First-principles data

crystal, symmetry, case, theory, lowest optical phonon at the zone centre (negative if imaginary) [cm⁻¹], mean electronic relative permittivity, long-wavelength refractive index (mean over directions), birefringence (extraordinary less ordinary index), measured
AlPO4 (aluminum phosphate), I-4, "(001) in-plane biaxial strain of +2%, no out-of-plane cell relaxation", r2SCAN, 110.2, 2.053, 1.433, 0.000, "unstrained AlPO4 (P3221): electronic permittivity 2.32 (in the basal plane, optical value quoted from Weber's handbook); unstrained AlPO4 (berlinite, hexagonal, P3121): refractive index 1.529 (at 589 nm)"